DFT results

- Zn3Ga2O6 [#160]: DFT-PBEsol calculated minimum direct band gap 0.964 eV
- ZnAlInTiO6 [#146]: mBEEF (remark: doubtful) electron effective mass m* 1.03 m0
- Cs2SeSO5 [P1]: DFT-HSE06 (remark: without LO-TO splitting) ω_max(Γ) 1137 cm-1
- Cr3Si (trichromium silicide) [#223]: DFT-r2SCAN a 4.480 angstrom, ρ 6.800 g/cm^3, average distance from each atom to its closest neighbor 2.306 angstrom; vs experimental value: a = 4.555 Å (A15), density = 6.4 g/cm³
- Al2Si2O7 [#12]: DFT (LDA) electron effective mass m* 0.43 m0
- SnGe4 [#74], (100) in-plane biaxial strain of -1.2%: DFT-r2SCAN density of states within about 0.2 eV of the Fermi energy 0.022 states/eV per atom, E_strain 3.093 meV per atom, average in-plane normal stress (+ tensile, − compressive) -1.699 GPa
- SnPbAuI7 [P1]: DFT-PBEsol mean atomic volume 37.3 Å3/atom
- Mg7ZnSn4 [P-43m]: SCAN density of states within about 0.4 eV of the Fermi energy 0.136 states/eV per atom
- CuInSn [#129]: DFT-HSE06 (remark: doubtful: it includes the strain energy of another functional's geometry) ΔH_f -0.01 eV/atom
- V2SnWS8 [#25]: r2SCAN+D3(BJ) density of states within about 0.4 eV of the Fermi energy 0.361 states/eV per atom, spin polarization P close to the Fermi level 12.56 %, largest on-site spin moment 1.207 μ_B
- V5FeRu2 [#65]: DFT-PBEsol density of states within about 0.4 eV of the Fermi energy 1.070 states/eV per atom, frequency of the highest optical mode at Γ in the computed cell 309.2 cm-1, mixing energy relative to V5Ru3 and V5Fe3 in the Cmmm structure 13.25 meV per atom
- cubic diamond (carbon), ε_[111] = -2.4%, uniaxial: MACE-MPA-0 (machine-learned potential) mean atomic volume 5.6 Å3/atom; vs experimental value: unstrained C (Fd-3m): volume = 5.67 Å³/atom (323 K, diffraction)
- AsSb3STe5 [#160]: rVV10 calculated minimum direct band gap 0.322 eV
- KBiS2 (potassium bismuth sulfide) [#164]: DFT-HSE06 mean atomic volume 27.5 Å3/atom; vs experimental value: KBiS2 (R-3m): volume = 27.18 Å³/atom (293 K, diffraction)
- Pd5In [P-62m], on the lattice of Ag5In: DFT-r2SCAN density of states within about 0.2 eV of the Fermi energy 0.839 states/eV per atom, direction-averaged Drude plasma frequency 4.252 eV, unscreened plasma energy in the basal plane 4.452 eV, c-axis Drude plasma frequency 3.821 eV, direction-averaged ρλ 12.56 10⁻¹⁶ Ω m², in-plane ρ_0 × λ (⊥ c) 11.16 10⁻¹⁶ Ω m²
- LaPd2Al [#166]: DFT-PBEsol (remark: without LO-TO splitting) ω_max(Γ) 297 cm-1